Calculated properties

Compound	Space group	Case	Theory	V/N [Å³/atom]	expt.
B₄C₄Lu₆O₂₂	#14	-	r²SCAN	12.3	-
Cd₅LuNi	#63	-	r²SCAN	20.0	-
S₆Ta₂Ti	#162	-	r²SCAN	20.4	-
GaIr₂Mn	#225	-	r²SCAN	13.9	-
Bi₂O₅Rb₂	#55	-	r²SCAN	18.5	-
MgNa₂S₄Si	#31	-	GGA-PBEsol	23.6	-
As₂BCsLi₂	#139	-	r2SCAN+rVV10	23.9	-
rhombohedral BaO₃Ti	-	-	r²SCAN	13.0	volume 12.84 Å³/atom (diffraction)
BiHg2BeF7	Cc	-	HSE	17.1	-
C₂IrLaTh	#107	-	r²SCAN	18.9	-
AgLaSb₂	#139	-	r2SCAN+rVV10	26.4	-
K₄Na₂O	#139	-	r2SCAN+rVV10	43.4	-
K₄SbTe₇	#115	-	r2SCAN+rVV10	37.2	-
CsMoO₆Ta	#74	NM calculation	r²SCAN	15.6	-
Rh2CdIn	P4/mmm	-	r²SCAN	16.3	-
AsKZn	#194	-	r²SCAN	26.2	volume 26.43 Å³/atom (diffraction)